Simulation summary

Calculations on Ga4SnBi2Te(112) (space group I-42m) with r2SCAN+rVV10 yield a surface formation energy of 0.57 J m-2.

With r2SCAN meta-GGA, we obtain for Ca6Zn2O(10-4) (space group P21/c) (remark: on (10−4), N next to Ca, H to O) a r2SCAN dissociative adsorption energy of NH3 (adjacent fragments) of -0.24 eV.

With r2SCAN meta-GGA, we obtain for RhPd2 (space group P-3m1) a heat of formation of 0.06 eV/atom.

Calculations on alpha-Cu3V2O8 (space group P-1) with r2SCAN+U+rVV10 yield a shear modulus G of 35 GPa and a modulus of elasticity of 92 GPa.

Calculations on Sn4P3 (space group R-3m) with r2SCAN+rVV10 yield a cell volume per atom of 22.9 A^3/atom.

Calculations on K3BP2 (space group C2/c) with HSE06 hybrid DFT yield a theoretical band-gap energy of 2.41 eV.

With r2SCAN meta-GGA, we obtain for Sc11Mg9Ni4 (space group Cmmm) (remark: the magnetic order is undecided) a magnetization M of 0.07 Bohr magnetons per atom.

With r2SCAN meta-GGA, we obtain for Rh2Pt5(112) (space group C2/m) an electron work function of 5.50 eV.

With r2SCAN meta-GGA, we obtain for LiHf7N8 (space group Fm-3m) a crystallographic density Dx of 12.46 g/cm³, an energy above the convex hull of competing phases of 9 meV atom⁻¹, a cohesion energy of 7.14 eV/atom and a DOS at EF of 0.19 per eV per atom.

Calculations on Ti3Cd3O(111) (space group Fd-3m) with DFT (PBEsol) yield a surface formation energy of 0.99 J m-2.

With HSE06+D3, we obtain for LiZnSb (space group P63mc) a heat of formation of -0.47 eV/atom.

With r2SCAN meta-GGA, we obtain for La2Cu2Ga(010) (space group Immm) an electron work function of 3.54 eV.

With PBEsol ΔSCF, scaled to measurement, we obtain for Gd2O2(CN2) (space group P-3m1) an est. first 4f-to-5d transition energy of Ce(III) in absorption of 3.25 eV.

With HSE06 hybrid DFT, we obtain for BaTa2O6 (space group P-31m) a heat of formation of -3.12 eV/atom.

Calculations on the (20-1) surface of Ge3As2P (space group C2/m) with r2SCAN meta-GGA (remark: on (20−1), nearest to P) yield a CH4 dissociation barrier starting from the gas-phase molecule at the r2SCAN level of 3.149 eV and a r2SCAN transition-state energy for CH4 dissociation of 3.15 eV.

With r2SCAN meta-GGA, we obtain for Rh2SnBi(11-22) (space group P-6m2) a surface formation energy of 1.20 J m-2.